Computed values

Formula, Symmetry, Case, Method, Remark, Result, measured
Ni3Al4, R-3m, "Au substituting for Ni (next to 3 Al and 9 Ni), 8.33% Au", PBEsol, -, electronic density of states near the Fermi level (within about 0.4 eV) 0.557 states/eV per atom, -
GaTa6Ge, "Pm-3, no. 200", -, LDA, -, electronic density of states near the Fermi level (within about 0.4 eV) 1.088 states/eV per atom, -
baddeleyite-type TaNO, -, "(010) face, 10.1 Å film", PBE, -, mean nearest-neighbour distance 1.995 Å; slab thickness between the outermost nuclei 9.080 Å; shortest interatomic distance d_min 1.900 Å, -
ordered Zr0.5Ti0.5Se2, "P2/m, no. 10", "two-dimensional structure, 2 layers", LDA, doubtful, electronic density of states near the Fermi level (within about 0.2 eV) 0.170 states/eV per atom, -
barium zirconate, "P4/mmm, no. 123", "neutral oxygen vacancy defect (site 2 of 2), under +1.5% of biaxial strain in the (001) plane, 30-atom cell", WC, -, calculated largest energy gap near the Fermi level 2.675 eV; calculated gap between the highest occupied and lowest unoccupied levels 0.000 eV, "undoped BaZrO3 (cubic perovskite, Pm-3m): band gap 4.8 eV (powder, UV-visible spectroscopy)"
TiTaO4, "Cmmm, no. 65", "(010) face, 6.8 Å film", SevenNet-l3i5 (machine-learned potential), -, specific surface energy 0.52 J m⁻², -
A15 trichromium silicide, -, "gallium on the silicon site, 1 in 8", PBEsol, -, electronic density of states near the Fermi level (within about 0.4 eV) 0.707 states/eV per atom, -
NbP, I41md, "Ti substituting for Nb, 1 in 18", r2SCAN, -, substitution energy E_sub -0.09 eV, -
CuCaP, "P6_3/mmc, no. 194", "(11-20) face, 4.0 Å film", r2SCAN, -, calculated lowest direct bandgap 1.209 eV, -
MoWC, "Pna2_1, no. 33", -, r2SCAN, -, electronic density of states near the Fermi level (within about 0.4 eV) 0.505 states/eV per atom, -
ruthenium diboride, "Pmmn, no. 59", "(100) face, 8.5 Å film", r2SCAN, -, electronic density of states near the Fermi level (within about 0.2 eV) 0.270 states/eV per atom, -
GeSiSO3, "P1, no. 1", -, r2SCAN, -, formation energy per atom -1.91 eV/atom, -
Pd5PtSi3, "Amm2, no. 38", -, PBE, -, lowest optical phonon frequency at Γ (imaginary shown as negative) 45.91 1/cm, -
AlBP2, Cm, "(010) surface, 6.6 Å film", PBE, -, ionization energy 5.10 eV, -
ordered CdBr0.5Cl1.5, "Fmm2, no. 42", -, PBE, doubtful: it includes the strain energy of another functional's geometry, mixing energy relative to CdCl2 and CdBr2 in the P-4m2 structure -0.380 meV/atom, -
ordered Hf0.5Ti0.5O2, "I-4m2, no. 119", "(100) face, 3.9 Å film", HSE03, -, ionization energy 8.16 eV, -